DFT results

Q: What does HSE06+D3 give for F₂Sn in Fdd2?
A: The volume is 18 Å³ per atom.
When F2Sn (P212121) is measured, the volume is 18.11 Å³/atom (diffraction).

Q: What does r²SCAN+rVV10 give for MnRb₂S₄Ta in P4₂22?
A: The volume is 27 Å³ per atom.

Task: estimate the r²SCAN+rVV10 result for CsLi2Br3 in Cmcm.
Answer: volume 30 Å³ per atom

Q: What does r²SCAN+U give for O₆SnSr₂W in P2₁ (no spin)?
A: The volume is 15 Å³ per atom.

Q: What does r²SCAN give for ThRh2Si in Cmcm?
A: The volume is 19 Å³ per atom.

Task: estimate the HSE06+D3 result for F₂H₂MgO₄S in P2₁/c.
Answer: volume 12 Å³ per atom

Q: What does r²SCAN+D4 give for Cl₃MoN in P1̄?
A: The volume is 25 Å³ per atom.
Experiment gives it a volume of 24.49 Å³/atom (diffraction).

Task: estimate the r²SCAN result for F₇RhSr in C2/m.
Answer: volume 15 Å³ per atom

Q: What does r²SCAN give for Ge₂MnV in P2₁?
A: The volume is 14 Å³ per atom.

Q: What does PBE give for BiBr₆Rb₃ in R3̄c?
A: The volume is 43 Å³ per atom.

Q: What does r²SCAN give for IrMnP in Pnma?
A: The volume is 14 Å³ per atom.

Q: What does r²SCAN give for LiNbNi₂O₆ in R3?
A: The volume is 10 Å³ per atom.